Calculated properties

| formula | symmetry | system | functional | remark | work function [eV] | experimental value |
|---|---|---|---|---|---|---|
| IrTiSi2 | - | (010) film, roughly 9 angstroms thick, using the ordered phase's crystallographic axes, outermost silicon atoms replaced by aluminum | DFT-PBE | - | 4.24 | - |
| monoclinic NiIrGe2 (010) surface | P2_1/m | 3.6 Å slab | PW91 | - | 4.67 | - |
| monoclinic PtFeSi2 (001) surface | P2_1 | 9.4 Å slab | SCAN | doubtful | 5.04 | - |
| Sb2SeTe2 | - | Br_Se in a sheet, in-plane strain εxx = εyy = +0.75%, 25% Br | DFT-PBE | doubtful | 4.47 | - |
| B2 AlNi (110) surface | - | 4.1 Å slab | DFT (LDA) | - | 4.86 | work function = 4.81 eV (CsCl structure (B2), (110) face, photoemission low-energy cutoff) |
| Ge3C | R3m | (11-20) surface, 5.4 Å film | DFT-r2SCAN | - | 4.76 | - |
| L10 PtNi (110) surface | - | 9.5 Å slab | DFT-PBEsol | - | 5.44 | - |
| orthorhombic ReW2 (001) surface | Fmmm | 6.6 Å slab | DFT-PBE | - | 5.00 | - |
| T′-La2CuO4 | I4/mmm | (100) surface, 5.9 Å film | optB88-vdW | - | 4.51 | - |
| ScSe | - | (001) film, ca. 8 Å thick, outermost scandium exchanged for manganese | DFT-PBEsol | - | 4.12 | - |
| awaruite (FeNi3) | - | (111) slab, 10.2 Å slab | vdW-DF-C09 | - | 5.05 | - |
| SnSi2CGe2 | Imm2 | (100) surface, 5.4 Å film | DFT-PBEsol | - | 4.73 | - |
| C14 TaCo2 | P63/mmc | (10-10) surface, 4.1 Å film | DFT-PBE | - | 4.12 | - |
| Pd2ThSi2 | - | (100) film, roughly 10 angstroms thick | DFT-r2SCAN | - | 4.13 | - |
| orthorhombic W3V (010) surface | Cmmm | 8.9 Å slab | DFT-r2SCAN | - | 4.84 | - |
| L21 Co2FeGe (110) surface | - | 6.0 Å slab | DFT-PBE | - | 4.54 | - |